crystal, space group, experiment, method, B0 (AFQMC) [GPa], AFQMC atomic volume [Å³ per atom], ΔV/V (AFQMC − DFT) [%]
MgCdZn2Se4, #121, -, AFQMC on the volume (with the RPA's size correction), 59.5, 24.77, -1.1
CaMg2Sb2, P-3m1, volume 28.51 Å³/atom (diffraction), AFQMC on the volume (with the RPA's size correction), 43.9, 28.13, -1.2